Computed values

1. ordered CaW<sub>0.5</sub>Mo<sub>0.5</sub>O<sub>4</sub> (space group No. 5): DFT-PBE cell volume per atom 14 A^3/atom
2. yttrium niobate (space group No. 115), at 4 gigapascals: DFT-PBEsol cell volume per atom 11 A^3/atom [measured: YNbO4 (C2/c) at ambient pressure: volume 12.22 Å³/atom (diffraction)]
3. LiInHf<sub>2</sub>O<sub>6</sub> (space group No. 146), uniaxially strained by +1% along [0001]: MACE-MPA-0 (machine-learned potential) cell volume per atom 13 A^3/atom
4. ordered Hg<sub>0.5</sub>Cd<sub>0.5</sub>S<sub>0.5</sub>Te<sub>0.5</sub> (space group No. 160), at 0.5 gigapascals: RPBE cell volume per atom 32 A^3/atom
5. In<sub>2</sub>AlN<sub>3</sub> (space group No. 156): DFT-PBEsol cell volume per atom 14 A^3/atom
6. In4AlP2Sb3 (space group Imm2), +1% biaxial strain in the (001) plane: DFT (LDA) cell volume per atom 29 A^3/atom
7. InGa<sub>2</sub>Sb<sub>3</sub> (space group No. 186): DFT-PBEsol cell volume per atom 31 A^3/atom
8. MnFe<sub>2</sub>CoNi<sub>8</sub> (space group No. 25), uniaxially strained by -1.2% along [010]: PET-OMat-S (machine-learned potential) cell volume per atom 11 A^3/atom